Calculated properties

HSE06@PBE run on Ge8S3Se3Te2 (Pm, #6) finished: calculated energy band gap = 0.7 eV
vdW-DF-cx run on TiSiO4 (titanium orthosilicate) (Pmma, #51), (001) in-plane biaxial strain of +2.25%, no out-of-plane cell relaxation finished: strain energy = 14.75 meV atom⁻¹, avg. in-plane stress (+ = tension) = 4.847 GPa
LDA run on CuSe (Pmmn), on the lattice of CuTe finished: mean density of states in a window of roughly ±0.2 eV centred on EF = 0.527 states/eV per atom, Fermi-surface average of vF = 4.886 10⁵ m/s
PBE run on 2H-SiC (P63mc) finished: structural energy difference relative to the P3m1 form = 2.58 meV atom⁻¹
revPBE+D3(BJ) run on AuBiCl4 (Cmmm, #65), pressurized to 1.5 GPa finished: atomic volume = 27 A^3/atom
PBEsol run on Cu6AlGe (Pmm2, #25) finished: atomic volume = 12 A^3/atom
r2SCAN run on Na2Cu4S3 (C2/m), +1.2% biaxial strain in the (010) plane finished: strain energy = 1.598 meV atom⁻¹, avg. in-plane stress (+ = tension) = 1.220 GPa
PBE run on CrF3 (chromium trifluoride) (R-3c, #167) finished: largest atomic spin magnetic moment = 2.838 Bohr magnetons; vs expt.: ordered moment 3 μB (rhombohedral VF3 type, for Cr, neutron diffraction)
LDA run on In2Al2SbAs3 (Pm, #6) finished: shear sound speed (polycrystalline) = 2.517 km/s, ΘD (elastic) = 280.6 K
PET-MAD-S 1.6+D3(BJ) (machine-learned potential) run on GaAl2P3 (C222, #21), (010) plane strained biaxially by -2% finished: atomic volume = 20 A^3/atom
LDA run on CrPdOSe (Cm, #8) finished: atomic volume = 13 A^3/atom
GFN1-xTB (tight binding) run on Al2PAs (P3m1, #156), ε_[0001] = -1%, uniaxial finished: strain energy = 0.832 meV atom⁻¹, σ_uniaxial (tensile > 0) = -1.241 GPa
PBE+D3(BJ) run on ZrCl4 (zirconium(IV) chloride) (P2/c, #13) finished: atomic volume = 28 A^3/atom; vs expt.: volume 27.82 Å³/atom (diffraction)
r2SCAN run on Ti3Nb2VN6 (Amm2), +3% biaxial strain in the (001) plane finished: atomic volume = 10 A^3/atom
LDA run on SnSi7C8 (Cm, #8) finished: atomic volume = 11 A^3/atom
SCAN run on In4Al2As3Sb3 (Cm, #8) finished: calculated energy band gap = 0.0 eV